Computed values

When PrScPt intermetallic in I4/mmm is calculated with DFT-r2SCAN, the V/N is 24 Å3/atom.
We ran DFT-r2SCAN on ordered Rb0.375K0.625NbN2 in Pc and found that its V/N is 18 Å3/atom.
We ran DFT-r2SCAN on YRh2Ge2 (yttrium rhodium germanide) in I4/mmm and found that its V/N is 17 Å3/atom. When it is measured, the volume is 17.18 Å³/atom (diffraction).
We ran r2SCAN+rVV10 on LiTiON in Pmmn and found that its V/N is 9 Å3/atom.